Calculated properties

According to DFT-PBEsol, CeNiSi [P63/mmc] (on the lattice of CeNiGe) has an onset of strong absorption (10 per μm) of 0.288 eV, a reflectance at 589 nm of 52.41 %, a refractive index at 589 nm of 2.937, an extinction coefficient at 589 nm of 3.031, a refractive index at 193 nm of 1.792 and an extinction coefficient at 193 nm of 2.358.
As measured, unstrained SiC (α, 6H, P63mc) has a refractive index of 2.67. At the DFT-HSE06 level, 6H-silicon carbide (shear strain of +2.25% between the [1-100] and [11-20] directions) shows an onset of strong absorption (10 per μm) of 5.672 eV, a reflectance at 589 nm of 18.49 %, a refractive index at 589 nm of 2.509, an extinction coefficient at 589 nm of 0.000, a refractive index at 193 nm of 3.634 and an extinction coefficient at 193 nm of 0.490.
According to DFT-HSE06, LiP3O8 [C2/m] (remark: doubtful: it relaxed to a cell whose proportions differ from the given one's by over 8%) has an onset of strong absorption (10 per μm) of 8.895 eV, a reflectance at 589 nm of 4.293 %, a refractive index at 589 nm of 1.523, an extinction coefficient at 589 nm of 0.000, a refractive index at 193 nm of 1.628 and an extinction coefficient at 193 nm of 0.000.
At the DFT-HSE06 level, ScSiO [R-3m] shows an onset of strong absorption (10 per μm) of 1.954 eV, a reflectance at 589 nm of 39.04 %, a refractive index at 589 nm of 4.086, an extinction coefficient at 589 nm of 0.972, a refractive index at 193 nm of 1.791 and an extinction coefficient at 193 nm of 1.834.
According to HSE12s, Mg3BN3 (magnesium boron nitride) [P4/mmm] (-1% equibiaxial strain in (001)) has an onset of strong absorption (10 per μm) of 4.725 eV, a reflectance at 589 nm of 12.05 %, a refractive index at 589 nm of 2.061, an extinction coefficient at 589 nm of 0.055, a refractive index at 193 nm of 2.210 and an extinction coefficient at 193 nm of 0.447.
According to DFT-HSE06, AlIn2GaN4 [I-4] has an onset of strong absorption (10 per μm) of 3.122 eV, a reflectance at 589 nm of 19.74 %, a refractive index at 589 nm of 2.597, an extinction coefficient at 589 nm of 0.072, a refractive index at 193 nm of 2.579 and an extinction coefficient at 193 nm of 1.014.
At the DFT-r2SCAN level, NaScTe2 [R-3m] shows an onset of strong absorption (10 per μm) of 1.774 eV, a reflectance at 589 nm of 33.32 %, a refractive index at 589 nm of 3.518, an extinction coefficient at 589 nm of 0.830, a refractive index at 193 nm of 2.374 and an extinction coefficient at 193 nm of 1.607.
At the DFT-HSE06 level, Rb4TaNb3N8 [P-4] shows an onset of strong absorption (10 per μm) of 3.215 eV, a reflectance at 589 nm of 19.34 %, a refractive index at 589 nm of 2.570, an extinction coefficient at 589 nm of 0.000, a refractive index at 193 nm of 2.165 and an extinction coefficient at 193 nm of 0.766.
At the DFT-r2SCAN level, K2MgCl2I2 [I4/mmm] (at p = 1 GPa) shows an onset of strong absorption (10 per μm) of 5.783 eV, a reflectance at 589 nm of 8.839 %, a refractive index at 589 nm of 1.846, an extinction coefficient at 589 nm of 0.000, a refractive index at 193 nm of 2.751 and an extinction coefficient at 193 nm of 0.434.
At the rev-vdW-DF2 level, Hf4O4TeS3 [I4mm] shows an onset of strong absorption (10 per μm) of 2.434 eV, a reflectance at 589 nm of 30.42 %, a refractive index at 589 nm of 3.449, an extinction coefficient at 589 nm of 0.183, a refractive index at 193 nm of 1.990 and an extinction coefficient at 193 nm of 1.808.
As measured, GaSe (phase not stated) has a refractive index of 2.6 (mid-infrared). According to r²SCAN+D3(BJ), 2H β-gallium selenide has an onset of strong absorption (10 per μm) of 3.143 eV, a reflectance at 589 nm of 24.75 %, a refractive index at 589 nm of 2.979, an extinction coefficient at 589 nm of 0.050, a refractive index at 193 nm of 1.856 and an extinction coefficient at 193 nm of 2.021.
According to DFT-HSE06, CdAlF5 [Immm] has an onset of strong absorption (10 per μm) of 8.303 eV, a reflectance at 589 nm of 2.483 %, a refractive index at 589 nm of 1.374, an extinction coefficient at 589 nm of 0.000, a refractive index at 193 nm of 1.454 and an extinction coefficient at 193 nm of 0.000.
At the DFT-HSE06 level, Y2ScGaN4 [I-4m2] shows an onset of strong absorption (10 per μm) of 2.542 eV, a reflectance at 589 nm of 27.72 %, a refractive index at 589 nm of 3.223, an extinction coefficient at 589 nm of 0.051, a refractive index at 193 nm of 2.442 and an extinction coefficient at 193 nm of 1.633.
At the DFT-r2SCAN level, Ag2CdGeS4 [Pmn21] shows an onset of strong absorption (10 per μm) of 2.744 eV, a reflectance at 589 nm of 21.79 %, a refractive index at 589 nm of 2.734, a refractive index at 193 nm of 2.313 and an extinction coefficient at 193 nm of 1.554.
According to DFT-HSE06, Na2AgAsSeS3 [Cm] has an onset of strong absorption (10 per μm) of 2.260 eV, a reflectance at 589 nm of 27.00 %, a refractive index at 589 nm of 3.154, an extinction coefficient at 589 nm of 0.162, a refractive index at 193 nm of 2.175 and an extinction coefficient at 193 nm of 0.950.
According to DFT-r2SCAN, KSrAs [P4/nmm] has an onset of strong absorption (10 per μm) of 2.295 eV, a reflectance at 589 nm of 25.43 %, a refractive index at 589 nm of 3.000, an extinction coefficient at 589 nm of 0.303, a refractive index at 193 nm of 0.744 and an extinction coefficient at 193 nm of 1.104.
At the PBE0 level, Cs3H2F [Immm] shows an onset of strong absorption (10 per μm) of 5.055 eV, a reflectance at 589 nm of 5.632 %, a refractive index at 589 nm of 1.622, an extinction coefficient at 589 nm of 0.000, a refractive index at 193 nm of 1.731 and an extinction coefficient at 193 nm of 0.242.
According to r²SCAN50, Y2Ga4AlInN8 [Amm2] has an onset of strong absorption (10 per μm) of 5.558 eV, a reflectance at 589 nm of 12.88 %, a refractive index at 589 nm of 2.120, an extinction coefficient at 589 nm of 0.000, a refractive index at 193 nm of 2.597 and an extinction coefficient at 193 nm of 0.274.
According to DFT-PBEsol, SrO2 (strontium peroxide) [Pnma] has an onset of strong absorption (10 per μm) of 5.478 eV, a reflectance at 589 nm of 7.995 %, a refractive index at 589 nm of 1.788, an extinction coefficient at 589 nm of 0.000, a refractive index at 193 nm of 2.099 and an extinction coefficient at 193 nm of 0.227.
Experimentally, unstrained Cu2ZnGeS4 (I-4) has a refractive index of 2.65 (at 886 nm, variable-angle spectroscopic ellipsometry). At the DFT-PBEsol level, kesterite copper zinc germanium sulfide (uniaxially strained by -3% along [110], zero transverse strain) shows an onset of strong absorption (10 per μm) of 1.568 eV, a reflectance at 589 nm of 28.80 %, a refractive index at 589 nm of 2.957, an extinction coefficient at 589 nm of 0.977, a refractive index at 193 nm of 2.608 and an extinction coefficient at 193 nm of 2.047.
At the r²SCAN-L level, SrAsH [R3m] (+1.5% (0001) biaxial strain, out-of-plane dimension fixed) shows an onset of strong absorption (10 per μm) of 2.113 eV, a reflectance at 589 nm of 30.21 %, a refractive index at 589 nm of 3.374, an extinction coefficient at 589 nm of 0.452, a refractive index at 193 nm of 1.779 and an extinction coefficient at 193 nm of 1.799.
When SrF2 (C1, Fm-3m) at ambient pressure is measured, the refractive index is 1.442 (at 589 nm). According to DFT-HSE06, Ni2In-type strontium fluoride (at p = 3 GPa) has an onset of strong absorption (10 per μm) of 9.788 eV, a reflectance at 589 nm of 4.146 %, a refractive index at 589 nm of 1.511, an extinction coefficient at 589 nm of 0.000, a refractive index at 193 nm of 1.591 and an extinction coefficient at 193 nm of 0.000.
According to TASK, GaAl4N2P3 [I-4m2] has an onset of strong absorption (10 per μm) of 3.931 eV, a reflectance at 589 nm of 21.40 %, a refractive index at 589 nm of 2.716, an extinction coefficient at 589 nm of 0.118, a refractive index at 193 nm of 2.809 and an extinction coefficient at 193 nm of 2.290.
At the SOGGA level, La2FeRhO6 [R-3] shows an onset of strong absorption (10 per μm) of 0.776 eV, a reflectance at 589 nm of 31.71 %, a refractive index at 589 nm of 3.514, an extinction coefficient at 589 nm of 0.456, a refractive index at 193 nm of 2.282 and an extinction coefficient at 193 nm of 1.411.
According to MS1, MgPb3S2SeTe [I4mm] (under uniaxial strain of -0.8% in the [110] direction) has an onset of strong absorption (10 per μm) of 1.603 eV, a reflectance at 589 nm of 45.91 %, a refractive index at 589 nm of 4.620, an extinction coefficient at 589 nm of 1.607, a refractive index at 193 nm of 1.244 and an extinction coefficient at 193 nm of 1.864.
When CO2 (solid, Pa-3) is measured, the refractive index is 1.41 (at 589 nm). According to HSE06+D3, CO2 (carbon dioxide) [R-3m] has an onset of strong absorption (10 per μm) of 10.04 eV, a reflectance at 589 nm of 3.193 %, a refractive index at 589 nm of 1.435, an extinction coefficient at 589 nm of 0.000, a refractive index at 193 nm of 1.549 and an extinction coefficient at 193 nm of 0.000.
When unstrained SnO (P4/nmm) is measured, the refractive index is 2.78 (at 589 nm). At the LAK level, SnO [Pca21] (-1.5% uniaxial strain along [100]) shows an onset of strong absorption (10 per μm) of 2.996 eV, a reflectance at 589 nm of 22.13 %, a refractive index at 589 nm of 2.776, an extinction coefficient at 589 nm of 0.000, a refractive index at 193 nm of 1.500 and an extinction coefficient at 193 nm of 1.235.
According to DFT-HSE06, Cd3Ga3Si2SbO14 [P321] has an onset of strong absorption (10 per μm) of 5.222 eV, a reflectance at 589 nm of 8.171 %, a refractive index at 589 nm of 1.801, an extinction coefficient at 589 nm of 0.000, a refractive index at 193 nm of 1.997 and an extinction coefficient at 193 nm of 0.315.
According to DFT-HSE06, SrCa2MoN4 [Pmn21] has an onset of strong absorption (10 per μm) of 4.170 eV, a reflectance at 589 nm of 15.49 %, a refractive index at 589 nm of 2.298, an extinction coefficient at 589 nm of 0.000, a refractive index at 193 nm of 2.122 and an extinction coefficient at 193 nm of 1.130.
According to r²SCANh, InGa6P4Sb3 [Cm] has an onset of strong absorption (10 per μm) of 2.350 eV, a reflectance at 589 nm of 34.60 %, a refractive index at 589 nm of 3.836, an extinction coefficient at 589 nm of 0.277, a refractive index at 193 nm of 1.425 and an extinction coefficient at 193 nm of 2.867.
According to revTPSS, YAlCO [P63mc] has an onset of strong absorption (10 per μm) of 2.434 eV, a reflectance at 589 nm of 29.52 %, a refractive index at 589 nm of 3.379, an extinction coefficient at 589 nm of 0.036, a refractive index at 193 nm of 2.337 and an extinction coefficient at 193 nm of 1.114.
At the DFT-r2SCAN level, Pd3ZnO6 [Cmmm] (under uniaxial strain of -1.5% in the [010] direction) shows an onset of strong absorption (10 per μm) of 1.504 eV, a reflectance at 589 nm of 44.80 %, a refractive index at 589 nm of 4.041, an extinction coefficient at 589 nm of 1.968, a refractive index at 193 nm of 1.516 and an extinction coefficient at 193 nm of 1.594.